{"compound": "2H-SiC", "experimental value": "a = 3.081, c = 5.039 Å (α, wurtzite), density = 3.2 g/cm³ (2H wurtzite, single crystal, X-ray density, X-ray diffraction)", "method": "PBEsol", "cell length a [Å]": 3.081, "lattice parameter c [Å]": 5.057, "crystal density [g cm⁻³]": 3.202, "mean nearest-neighbor separation [Å]": 1.887, "smallest first-neighbour distance of silicon [Å]": 1.887, "longest Si–X distance (X = first-shell neighbor) [Å]": 1.900}
{"compound": "tetragonal ordered Sc0.5Al0.5N", "space_group": "P-4m2", "method": "PBEsol", "cell length a [Å]": 3.252, "lattice parameter c [Å]": 4.644, "crystal density [g cm⁻³]": 3.378, "mean nearest-neighbor separation [Å]": 1.967, "smallest first-neighbour distance of aluminum [Å]": 1.933, "longest Al–X distance (X = first-shell neighbor) [Å]": 1.933}
{"compound": "HfNbCN", "space_group": "P3m1", "method": "PBEsol", "cell length a [Å]": 3.103, "lattice parameter c [Å]": 5.389, "crystal density [g cm⁻³]": 10.99, "mean nearest-neighbor separation [Å]": 2.221}
{"compound": "monoclinic AlBN2", "space_group": "Cm", "system": "(001) biaxial strain, ε = +0.5%", "method": "rev-vdW-DF2", "cell length a [Å]": 5.702, "unit cell dimension b [Å]": 2.736, "lattice parameter c [Å]": 4.845, "crystal density [g cm⁻³]": 2.978, "mean nearest-neighbor separation [Å]": 1.594, "smallest first-neighbour distance of aluminum [Å]": 1.855}
{"compound": "cubic BaF2", "space_group": "Fm-3m", "system": "at 4 GPa", "experimental value": "BaF2 (Fm-3m): density = 4.89 g/cm³ (undoped); BaF2 (cubic, Fm-3m) at ambient pressure: a = 6.196 Å", "method": "PBEsol", "cell length a [Å]": 6.018, "crystal density [g cm⁻³]": 5.343, "mean nearest-neighbor separation [Å]": 2.606, "smallest first-neighbour distance of barium [Å]": 2.606, "longest Ba–X distance (X = first-shell neighbor) [Å]": 2.606, "relative volume change [%]": -5.410}
{"compound": "rhombohedral BaTiO3", "system": "(0001) biaxial strain, ε = +0.5%", "experimental value": "unstrained BaTiO3 (P4mm): density = 6.02 g/cm³ (300 K); unstrained BaTiO3 (R3m): a = 5.654, c = 6.954 Å (diffraction)", "method": "r2SCAN", "cell length a [Å]": 5.706, "lattice parameter c [Å]": 6.972, "crystal density [g cm⁻³]": 5.909, "mean nearest-neighbor separation [Å]": 2.065, "smallest first-neighbour distance of oxygen [Å]": 1.886, "longest O–X distance (X = first-shell neighbor) [Å]": 1.886}
{"compound": "wurtzite BP", "space_group": "P63mc", "system": "+2.4% biaxial strain in the (11-20) plane", "experimental value": "unstrained BP (cubic, F-43m): density = 2.9 g/cm³ (298 K)", "method": "PBEsol", "cell length a [Å]": 3.233, "lattice parameter c [Å]": 5.401, "crystal density [g cm⁻³]": 2.879, "mean nearest-neighbor separation [Å]": 1.968, "smallest first-neighbour distance of boron [Å]": 1.968, "longest B–X distance (X = first-shell neighbor) [Å]": 2.017}
{"compound": "body-centered cubic W", "system": "(111) biaxial strain, ε = -1%", "experimental value": "unstrained W (Im-3m): density = 19.3 g/cm³ (bulk); unstrained W (bcc, Im-3m): a = 3.165 Å (hydrogen annealed at 1400 C)", "method": "PBEsol", "cell length a [Å]": 3.143, "crystal density [g cm⁻³]": 19.67, "mean nearest-neighbor separation [Å]": 2.710, "smallest first-neighbour distance of tungsten [Å]": 2.710, "longest W–X distance (X = first-shell neighbor) [Å]": 2.757, "perpendicular strain ε⊥ along the (111) normal [%]": 0.920}
{"compound": "tetragonal ZrRuNiSi2", "space_group": "I-4m2", "method": "PBEsol", "cell length a [Å]": 3.798, "lattice parameter c [Å]": 9.910, "crystal density [g cm⁻³]": 7.138, "mean nearest-neighbor separation [Å]": 2.433}
{"compound": "Nb2InC MAX phase", "space_group": "P63/mmc", "experimental value": "a = 3.17 Å (MAX phase), density = 8.3 g/cm³", "method": "PBEsol", "cell length a [Å]": 3.159, "lattice parameter c [Å]": 14.33, "crystal density [g cm⁻³]": 8.384, "mean nearest-neighbor separation [Å]": 2.384}
{"compound": "AlB2-type ScB2", "system": "at p = 1.5 GPa", "experimental value": "ScB2 (AlB2 type, P6/mmm) at ambient pressure: a = 3.148 Å (X-ray powder diffraction), density = 3.67 g/cm³ (298 K)", "method": "PBEsol", "cell length a [Å]": 3.119, "lattice parameter c [Å]": 3.474, "crystal density [g cm⁻³]": 3.777, "mean nearest-neighbor separation [Å]": 2.034, "smallest first-neighbour distance of boron [Å]": 1.801, "longest B–X distance (X = first-shell neighbor) [Å]": 1.801}
{"compound": "trigonal ordered In0.5Al0.5N", "space_group": "P3m1", "method": "PBEsol", "cell length a [Å]": 3.304, "lattice parameter c [Å]": 5.442, "crystal density [g cm⁻³]": 5.481, "mean nearest-neighbor separation [Å]": 1.953}
{"compound": "tetragonal ordered In0.5Ga0.5N", "space_group": "P-4m2", "system": "uniaxial [001] strain of -2.4%", "method": "PBEsol", "cell length a [Å]": 3.367, "lattice parameter c [Å]": 4.662, "crystal density [g cm⁻³]": 6.678, "mean nearest-neighbor separation [Å]": 2.011, "smallest first-neighbour distance of gallium [Å]": 1.972, "longest Ga–X distance (X = first-shell neighbor) [Å]": 1.972}
{"compound": "wurtzite BN", "experimental value": "a = 2.55 Å (wurtzite, 300 K), density = 3.49 g/cm³ (wurtzite, 296 K)", "method": "PBEsol", "cell length a [Å]": 2.542, "lattice parameter c [Å]": 4.205, "crystal density [g cm⁻³]": 3.501, "mean nearest-neighbor separation [Å]": 1.560, "smallest first-neighbour distance of boron [Å]": 1.560, "longest B–X distance (X = first-shell neighbor) [Å]": 1.575}
{"compound": "L21 NbRu2Al", "experimental value": "a = 6.15 Å (295 K, powder X-ray diffraction)", "method": "PBEsol", "cell length a [Å]": 6.123, "crystal density [g cm⁻³]": 9.316, "mean nearest-neighbor separation [Å]": 2.652, "smallest first-neighbour distance of niobium [Å]": 2.652, "longest Nb–X distance (X = first-shell neighbor) [Å]": 2.652}
{"compound": "tetragonal MgCd2Te3", "space_group": "I-4m2", "method": "PBEsol", "cell length a [Å]": 4.593, "lattice parameter c [Å]": 19.31, "crystal density [g cm⁻³]": 5.152, "mean nearest-neighbor separation [Å]": 2.799}
{"compound": "ScInN2", "space_group": "R3m", "system": "at 10 GPa", "method": "PBEsol", "cell length a [Å]": 3.423, "lattice parameter c [Å]": 16.49, "crystal density [g cm⁻³]": 5.593, "mean nearest-neighbor separation [Å]": 2.062, "smallest first-neighbour distance of nitrogen [Å]": 2.038, "longest N–X distance (X = first-shell neighbor) [Å]": 2.123}
{"compound": "YAlN2", "space_group": "P3m1", "method": "PBEsol", "cell length a [Å]": 3.462, "lattice parameter c [Å]": 5.433, "crystal density [g cm⁻³]": 4.237, "mean nearest-neighbor separation [Å]": 1.978}
{"compound": "InBPSb", "space_group": "R3m", "system": "+1.5% biaxial strain in the (0001) plane", "method": "PBEsol", "cell length a [Å]": 3.958, "lattice parameter c [Å]": 19.46, "crystal density [g cm⁻³]": 5.254, "mean nearest-neighbor separation [Å]": 2.199, "smallest first-neighbour distance of phosphorus [Å]": 1.951, "longest P–X distance (X = first-shell neighbor) [Å]": 1.951}
{"compound": "tetragonal SrC2", "system": "uniaxial [110] strain of +1%", "experimental value": "unstrained SrC2 (tetragonal, I4/mmm): a = 4.11, c = 6.68 Å, density = 3.2 g/cm³", "method": "r2SCAN", "cell length a [Å]": 4.121, "lattice parameter c [Å]": 6.808, "crystal density [g cm⁻³]": 3.207, "mean nearest-neighbor separation [Å]": 1.762, "smallest first-neighbour distance of strontium [Å]": 2.776, "longest Sr–X distance (X = first-shell neighbor) [Å]": 2.998}
{"compound": "B2 MgPd", "experimental value": "a = 3.17 Å (B2)", "method": "r2SCAN", "cell length a [Å]": 3.157, "crystal density [g cm⁻³]": 6.899, "mean nearest-neighbor separation [Å]": 2.734, "smallest first-neighbour distance of palladium [Å]": 2.734, "longest Pd–X distance (X = first-shell neighbor) [Å]": 2.734}
{"compound": "zinc blende GaAs", "experimental value": "a = 5.65 Å (unstrained), density = 5.32 g/cm³ (zincblende, 300 K)", "method": "PBEsol", "cell length a [Å]": 5.664, "crystal density [g cm⁻³]": 5.287, "mean nearest-neighbor separation [Å]": 2.453, "smallest first-neighbour distance of arsenic [Å]": 2.453, "longest As–X distance (X = first-shell neighbor) [Å]": 2.453}
{"compound": "rock salt LaS", "experimental value": "a = 5.854 Å, density = 5.75 g/cm³ (293 K)", "method": "PBEsol", "cell length a [Å]": 5.806, "crystal density [g cm⁻³]": 5.803, "mean nearest-neighbor separation [Å]": 2.903}
{"compound": "CdGeO3 ilmenite", "space_group": "R-3", "experimental value": "a = 5.099, c = 14.932 Å (structure refinement); CdGeO3 (diopside type, C2/c): density = 5.7 g/cm³ (direct density measurement)", "method": "PBEsol", "cell length a [Å]": 5.132, "lattice parameter c [Å]": 15.00, "crystal density [g cm⁻³]": 6.784, "mean nearest-neighbor separation [Å]": 1.957, "avg. distance from Cd to its 6 NNs [Å]": 2.334}